{"formula": "SrMg2F6", "sg": "P-31m", "xc": "DFT (LDA)", "calculated smallest direct gap [eV]": 7.074}
{"formula": "Ca2O6PbSn (010)", "sg": "No. 14", "case": "11.6 Å thin film", "xc": "DFT-r2SCAN", "calculated smallest direct gap [eV]": 1.353}
{"formula": "KCuO2", "sg": "Cmcm", "xc": "HSEsol", "calculated smallest direct gap [eV]": 3.349}
{"formula": "AgF2 (010)", "sg": "No. 60", "case": "5.3 Å thin film", "xc": "DFT-r2SCAN", "calculated smallest direct gap [eV]": 0.315, "observed": "bulk AgF2 (alpha-AgF2, Pbca): band gap 2.2 eV (ceramic, spectroscopic ellipsometry)"}
{"formula": "ordered BaCd0.5Zn0.5OS (11-20)", "sg": "No. 156", "case": "6.1 Å thin film", "xc": "DFT-HSE06", "calculated smallest direct gap [eV]": 3.298}
{"formula": "MoPtS6Sn", "sg": "No. 149", "xc": "DFT-r2SCAN", "calculated smallest direct gap [eV]": 0.400}
{"formula": "MgAg2TiS4", "sg": "I-4", "xc": "r2SCAN+D3(BJ)-ATM", "calculated smallest direct gap [eV]": 2.010}
{"formula": "ordered Mg0.2Hg0.4Zn0.4Te (11-20)", "sg": "No. 160", "case": "8.9 Å thin film", "xc": "DFT-r2SCAN", "calculated smallest direct gap [eV]": 1.644}
{"formula": "Bi3S6Sc", "sg": "No. 11", "xc": "DFT-r2SCAN", "calculated smallest direct gap [eV]": 1.489}
{"formula": "AgBS2", "case": "(001)-oriented film, ca. 9 Å thick, in the ordered crystal's own setting, outermost S sites occupied by Se", "xc": "DFT-HSE06", "calculated smallest direct gap [eV]": 2.734}
{"formula": "BiKSTe (11-20)", "sg": "No. 160", "case": "6.4 Å thin film", "xc": "DFT-HSE06", "calculated smallest direct gap [eV]": 1.691}
{"formula": "ordered SnS0.5Te0.5 (010)", "sg": "No. 26", "case": "9.2 Å thin film", "xc": "DFT-HSE06", "remark": "doubtful: the cells may differ in a second way, such as a distortion that only some of them made, so their differences needn't come from the stated change", "calculated smallest direct gap [eV]": 1.240}
{"formula": "CMgN2", "sg": "No. 62", "xc": "HISS", "calculated smallest direct gap [eV]": 6.468}
{"formula": "FrLuSe2 (11-20)", "sg": "No. 166", "case": "10.3 Å thin film", "xc": "DFT-HSE06", "calculated smallest direct gap [eV]": 2.518}
{"formula": "HgS3Zn2", "case": "(11-20)-oriented film, ca. 8 Å thick, in the ordered crystal's own setting, outermost S sites occupied by Se", "xc": "HSEsol", "calculated smallest direct gap [eV]": 2.595}
{"formula": "Ag2GeHgS3Te (010)", "sg": "No. 8", "case": "8.0 Å thin film", "xc": "WC", "calculated smallest direct gap [eV]": 1.352}